1T-TiSe2 in P-3m1, +0.75% uniaxial strain along [11-20] | r2SCAN+D3(BJ) | lattice parameter a 3.540 Å | unit cell dimension c 6.015 Å | calculated density 5.212 g/cc | average nearest-neighbor distance 2.544 Å | shortest Se nearest-neighbour distance 2.544 Å | maximum distance from Se to its first-shell neighbors 2.551 Å [observed: unstrained TiSe2 (1T, P-3m1): a = 3.54, c = 6.01 Å; unstrained TiSe2 (hexagonal, P-3m1): density 5.26 g/cm³]
TiFeGe in P63/mmc | PBEsol+DMFT | max. long-lived d moment (PM state) 0.444 μB | maximum short-time (τ = 0) d-shell moment 1.781 μB | mass enhancement m*/m 1.475
LaMnGe in Pmmn, spins parallel | HISS | electronic DOS in a window of about ±0.4 eV centered on the Fermi energy 0.370 states/eV per atom | spin polarization near the Fermi level -66.44 % | highest spin magnetic moment among all atomic sites 4.032 μB [observed: LaMnGe (P4/nmm): ordered moment 2.41 μB (for Mn, 280 K, neutron powder diffraction)]
Cd6S5Se in R3m | PET-OMAD-S (machine-learned potential) (remark: without LO-TO splitting) | maximum zone-center phonon frequency (no LO-TO splitting) 291 cm⁻¹
TaNb2Cr2N5 in Imm2, at p = 15 GPa | r²SCAN | maximum distance from Cr to its first-shell neighbors 2.115 Å | volume change -4.671 %
Y4PdO7 in C2/m | SevenNet-0 (machine-learned potential) | Voigt–Reuss–Hill shear modulus 31.14 GPa | Young's modulus E in the Hill approximation 86.25 GPa | Poisson's ratio (Voigt–Reuss–Hill average) 0.385 | longitudinal wave speed cL in a polycrystal 5.359 km s⁻¹ | transverse acoustic velocity vT in polycrystalline form 2.316 km s⁻¹ | elastic-constant Debye temperature TD 325.7 K
Mg2PN3 in Cmc21 | HSE | mean atomic volume 10.7 Å³ per atom [observed: volume 10.87 Å³/atom (diffraction)]
In2B2PAs3 in Cm, (010) in-plane biaxial strain of -1.5% | HSE03 | theoretical band gap 0.27 eV
TiNb3C4 in Pmm2 | GGA-PBEsol | formation energy -0.30 eV per atom
carbon diselenide in P42/mnm | rMGGAC | theoretical direct gap Eg,dir 2.940 eV
Pb3SnMgTe5 in R3m | GGA-PBEsol | mh* (harmonic average over directions) 0.116 mₑ
BiGe6As in R3m | GGA-PBEsol (remark: doubtful) | electronic DOS in a window of about ±0.2 eV centered on the Fermi energy 0.492 states/eV per atom
La5ZnPb3 in P63/mcm, +0.8% biaxial strain in the (0001) plane | PET-OMAD-S (machine-learned potential) | strain energy 1.118 meV/atom | mean in-plane stress σ∥ (positive = tensile) 0.728 GPa
NbMo3 in Immm | r²SCAN | mean atomic volume 16.2 Å³ per atom
Ta3Sn in Pm-3n, at p = 2 GPa | LAK | electronic DOS in a window of about ±0.2 eV centered on the Fermi energy 0.984 states/eV per atom
Ga3Al2AsNP3 in C2221, +1% biaxial strain in the (001) plane | PET-MAD-S 1.6 (machine-learned potential) | strain energy 1.733 meV/atom | mean in-plane stress σ∥ (positive = tensile) 1.469 GPa
MnNiGe in P63/mmc, UUDD spin arrangement | r²SCAN (remark: doubtful) | energy relative to the ferromagnetically initialized state -6.778 meV per Mn atom
LiMgPdPb in F-43m | GGA-PBEsol | lowest optical-branch frequency at the BZ center (negative for an imaginary mode) 109.6 cm⁻¹
BaSrAgBi in F-43m, (111) in-plane biaxial strain of -1% | PET-OMAD-S (machine-learned potential) | mean atomic volume 33.1 Å³ per atom
CrGaB2O6 in R-3, uud state | HSE | net magnetic moment μ 0.10 μB per atom
CaLiSeF in P4/nmm | WC | formation energy -2.44 eV per atom
BaNi3O4 in Cmmm | r²SCAN (remark: not the ground state) | electronic DOS in a window of about ±0.2 eV centered on the Fermi energy 0.445 states/eV per atom | spin polarization near the Fermi level -99.48 % | highest spin magnetic moment among all atomic sites 1.169 μB
NbMoSe4 in R3m, at p = 4 GPa | LDA | electronic DOS in a window of about ±0.4 eV centered on the Fermi energy 0.381 states/eV per atom
Au3Ag4Cu2Bi3 in P3m1 | r²SCAN (remark: doubtful) | electronic DOS in a window of about ±0.4 eV centered on the Fermi energy 0.271 states/eV per atom
Mg3Al2O6 in R3m | GGA-PBEsol | mh* (harmonic average over directions) 3.013 mₑ | Voigt–Reuss–Hill shear modulus 54.27 GPa | Young's modulus E in the Hill approximation 146.2 GPa | elastic modulus C11 237.3 GPa | elastic modulus C12 147.6 GPa
Re2GaC in P63/mmc | r²SCAN | lattice parameter a 2.865 Å | unit cell dimension c 14.04 Å | calculated density 15.12 g/cc | average nearest-neighbor distance 2.285 Å | minimum Re–neighbor distance d_min 2.144 Å
zinc-blende tin monocarbide in F-43m | GGA-PBEsol | theoretical band gap 0.78 eV
dibromogermane in C2/m, lattice parameters set to GeH2Cl2 values | r2SCAN+rVV10 (remark: doubtful) | mh* (harmonic average over directions) 1.480 mₑ
wurtzite InSb in P63mc | revTPSS | mean atomic volume 35.1 Å³ per atom [observed: InSb (F-43m): volume 34.12 Å³/atom (diffraction)]
simple hexagonal elemental silicon in P6/mmm, starting from the Cmcm structure | vdW-DF-cx | mean atomic volume 15.3 Å³ per atom [observed: Si (Fd-3m): volume 20.02 Å³/atom (298 K, diffraction)]
C6Cl4Te6Ru2 in C2/m, at p = 2 GPa | LDA (remark: doubtful) | electron effective mass m* 0.56 mₑ
InNbPt2 in P4/mmm | TPSS | electronic DOS in a window of about ±0.2 eV centered on the Fermi energy 0.695 states/eV per atom